First-principles data

Calculations on Mn2Cr3GaS8 (R-3m, #166) with PBEsol+DMFT (remark: not the ground state) yield a largest local d moment surviving at long times in the paramagnet of 4.366 Bohr magnetons and a maximum short-time (τ = 0) d-shell moment of 4.427 Bohr magnetons. With PBEsol, we obtain for CaTaNO2 (P4/mmm, #123) a harmonic mean of the directional hole effective masses of 0.263 m0, an arithmetic mean of the Voigt and Reuss shear moduli of 121.8 GPa, a Hill-averaged Young's modulus of 307.0 GPa, a second-order elastic constant C11 of 460.2 GPa and a second-order elastic constant C12 of 83.42 GPa. With CHGNet 0.3.0 (machine-learned potential), we obtain for α-quartz SiO2 (P3121) a V/N of 13.8 Å³/atom. In the lab, it shows a volume of 12.62 Å³/atom (diffraction). With PBEsol, we obtain for Fe3CoNi12 (P4/mmm, #123) a transverse elastic wave velocity in the polycrystal of 3.510 km s⁻¹ and an elastic-constant Debye temperature TD of 531.3 K. Calculations on rock-salt InP with HSE06 (remark: without LO-TO splitting) yield an ω_max(Γ) of 151 cm-1. In the lab, InP (F-43m) shows a highest zone-centre phonon of 304 cm⁻¹ (at room temperature, by Raman scattering, on a single crystal). With DD-RSH-CAM, we obtain for C10H4Br2N4S4 (P2_1/c, #14) (at 1 GPa) a calculated energy gap of 2.71 eV. With PBEsol, we obtain for Co2AuCu2In (P3m1, #156) a formation enthalpy of 0.17 eV per atom. With r2SCAN+D3(BJ), we obtain for C8H12O4 (P-1, #2) (remark: without LO-TO splitting) an ω_max(Γ) of 3633 cm-1. Calculations on Y3PdIn5 (P-62m, #189) (-1.5% uniaxial strain along [1-100]) with r2SCAN yield a lattice parameter a of 7.376 angstrom, a unit cell dimension c of 4.514 angstrom, a theoretical density of 7.326 g/cm3, an average distance from each atom to its closest neighbor of 2.910 angstrom, a shortest Y–neighbor distance in the first coordination shell of 2.985 angstrom and a longest center-to-vertex distance in the Y coordination polyhedron of 3.509 angstrom. Calculations on Nb2Co3Zn2 (R-3m, #166) (spins ferromagnetic) with HISS yield a net magnetic moment μ of 0.15 μB per atom. Calculations on HfTiFe3P2 (R3m) with PBEsol yield a min. optical phonon freq. at Γ (imag. as negative) of 142.2 cm-1, a strong-absorption edge at α = 10 × 10⁴ cm⁻¹ of 1.104 eV, a spectral reflectance at 589 nm of 54.94 %, an index of refraction at 589 nm of 4.718, an optical extinction coefficient at a wavelength of 589 nm of 3.030 and an index of refraction at 193 nm of 1.875. Calculations on Na2ZnTiTe4 (I-4, #82) with PET-OMat-S (machine-learned potential) yield a formation enthalpy of -0.66 eV per atom. With MACE-MPA-0 (machine-learned potential), we obtain for Mg3Pd4Ga2 (P-3m1) (-2.4% biaxial strain in the (0001) plane) an E(ε) − E(0) of 13.06 meV per atom and a mean in-plane stress (negative in compression) of -5.707 GPa. Calculations on Ge3NbO8 (Cmmm) with WC yield a calculated energy gap of 0.00 eV. With SCAN, we obtain for LuSeH (P-6m2, #187) a V/N of 15.3 Å³/atom. Calculations on Bi2Si3O9 (P6_3/m, #176) with PBEsol yield a calculated energy gap of 3.46 eV. With PBEsol, we obtain for NbW2Mo4 (I4mm, #107) a formation enthalpy of -0.04 eV per atom. Calculations on MgAg2Zn (P4/mmm, #123) with LDA yield a V/N of 15.6 Å³/atom. When MgAg2Zn (Fm-3m) is measured, the volume is 16.78 Å³/atom (diffraction). With LAK, we obtain for Zr2NbS3Te3 (P3m1, #156) a density of states N(E) averaged over approximately EF ± 0.2 eV of 0.536 states/eV per atom. With r2SCAN, we obtain for BaSrPt2Zn3 (Cm) a V/N of 22.6 Å³/atom. Calculations on CsBH2F2 (P-4m2, #115) (Pmm2 order with 67% unlike pairs) with r2SCAN yield a harmonic mean of the directional hole effective masses of 5.613 m0 and an energy relative to the Imm2 ordering of 4.035 meV per atom. Calculations on Nb4Ir4Ga2BiSb (I-4, #82) (+2.25% shear strain between [110] and [001]) with HSE06 (remark: doubtful) yield an electron effective mass m* of 0.28 m0. Calculations on Mo2IrCo2Pt3 (Pmm2, #25) with vdW-DF-C09 (remark: doubtful: it includes the strain energy of another functional's geometry) yield a formation enthalpy of -0.15 eV per atom. With EAM (force field), we obtain for ZrTi2W (P4/mmm) a V/N of 17.9 Å³/atom. With PBEsol, we obtain for Yb4SiSe3 (Pmmm, #47) an energy relative to the I4/mmm ordering of -4.553 meV per atom. Calculations on ZrPtSe2Te2 (P-3m1) with HSE06 (remark: doubtful: it includes the strain energy of another functional's geometry) yield a formation enthalpy of -0.75 eV per atom. With HSE06, we obtain for PdAgZnTl (F-43m, #216) a min. optical phonon freq. at Γ (imag. as negative) of 82.29 cm-1. Calculations on Zr2MoGe2 (P4/mbm, #127) (+3% biaxial strain in the (100) plane) with r2SCAN (remark: doubtful: the k-mesh, or the interpolation on it, may be too coarse) yield a density of states N(E) averaged over approximately EF ± 0.2 eV of 0.309 states/eV per atom. With LDA, we obtain for TlSe-type InGaSe2 (at 1 GPa) a calculated energy gap of 0.00 eV. Calculations on FeSbTe (P2_1/c, #14) (+2.25% uniaxial strain along [100]) with HSE06 yield a calculated energy gap of 0.72 eV. Calculations on InGaB4As6 (Cm, #8) (-3% uniaxial strain along [001]) with r2SCAN yield a calculated minimum direct band gap of 0.627 eV. Calculations on La4RhAg3 (Pmm2, #25) with vdW-DF-cx yield a density of states N(E) averaged over approximately EF ± 0.2 eV of 0.925 states/eV per atom.